Compound & Symmetry & Functional & Remark & Result & experiment \\
\hline
ordered Al$_{0.5}$Ga$_{0.5}$ & Cmcm & PBEsol & - & E$_{form}$ 0.12 eV per atom & - \\
Ta4IrCd3 & Pmmm & PBEsol & - & calculated E$_{gap}$ 0.00 eV & - \\
Nb$_2$Rb$_3$S$_{11}$ & C2/c & PBEsol & - & atomic volume 27.4 A^3/atom & Nb2Rb3S11 (P21/c): volume = 27.43 Å³/atom (diffraction) \\
Ni$_2$Ba$_3$Ge$_4$O$_{14}$ & C2 & PBE+U & - & maximum local spin moment 1.830 Bohr magnetons & - \\
Au$_3$Pt$_3$Mn$_2$ & Pmmm & r2SCAN & - & isotropic aggregate V$_P$ 4.003 km s⁻¹; polycrystalline shear wave velocity 1.955 km s⁻¹; elastic-constant Debye temperature T$_D$ 260.1 K & - \\
Mo$_3$W$_2$Ta$_3$ & Pmmm & MACE-MPA-0 (machine-learned potential) & - & Voigt–Reuss–Hill shear modulus 100.1 GPa; Young's modulus (Voigt–Reuss–Hill average) 270.5 GPa; Poisson's ratio (Voigt–Reuss–Hill average) 0.351; isotropic aggregate V$_P$ 5.400 km s⁻¹; polycrystalline shear wave velocity 2.588 km s⁻¹; elastic-constant Debye temperature T$_D$ 339.4 K & - \\
Ni$_4$Co$_4$Mn & I4/mmm & r2SCAN & without LO-TO splitting & ω$_{max}$(Γ) 269 1/cm & - \\
NaBa2Fe2N3 & C2/c & MVS & - & magnetization M 0.00 μB/atom & - \\